First-principles data

compound & symmetry & case & lab value & method & remark & result \\
\hline
Li3Sb & Fm-3m & uniaxial [110] strain of +1.6%, laterally clamped & Li3Sb (Fm-3m): smallest direct gap 3.1 eV (film, optical) & GLLB-SC & - & calculated minimum vertical band gap 3.284 eV \\
H-phase AlTi2N & - & (0001) in-plane biaxial strain of -2% & unstrained AlTi2N (P63/mmc): resistivity 34.3 μΩ cm (300 K, residual resistivity ratio 2.8), resistivity 39 μΩ cm (295 K) & GGA-PBEsol & doubtful & phonon-limited in-plane resistivity ρab at 300 K 14.76 μΩ·cm; c-axis ρe-ph at 300 K 21.19 μΩ·cm; λep 0.238; average distance an electron travels between collisions at 300 K 9.355 nm \\
AlBN2 & P3m1 & ε_[1-100] = -0.75%, uniaxial & - & PET-OMat-S (machine-learned potential) & - & volume 8.3 Å³/atom \\
half-Heusler BiPtY & - & - & Debye temperature 222 K (single crystal, calorimetric, relaxation calorimetry) & PET-OMAD-S (machine-learned potential) & - & isotropic aggregate VP 3.682 km s⁻¹; vt (polycrystal) 2.009 km s⁻¹; Debye temperature from elastic constants 229.8 K \\
Ir2TaTi & P4/mmm & - & - & PET-OMat-S (machine-learned potential) & - & shear modulus (VRH average) 93.58 GPa; Young's modulus (Voigt–Reuss–Hill average) 248.6 GPa; elastic stiffness c11 400.2 GPa; elastic stiffness c12 137.4 GPa; elastic stiffness c13 183.5 GPa; elastic stiffness c33 362.9 GPa \\
α-Ta2C & P-3m1 & - & - & GGA-PBE & - & mean density of states in a window of roughly ±0.2 eV centred on EF 0.230 states/eV per atom \\
HfTiN2 & R3m & - & - & rVV10 & - & calculated VBM–CBM gap 0.00 eV \\
LaGa2 & P6/mmm & - & - & GGA-PBEsol & - & mean density of states in a window of roughly ±0.2 eV centred on EF 0.550 states/eV per atom; average Fermi velocity 4.581 10⁵ m/s; shear modulus (VRH average) 56.61 GPa; Young's modulus (Voigt–Reuss–Hill average) 135.3 GPa; elastic stiffness c11 165.5 GPa; elastic stiffness c12 41.34 GPa \\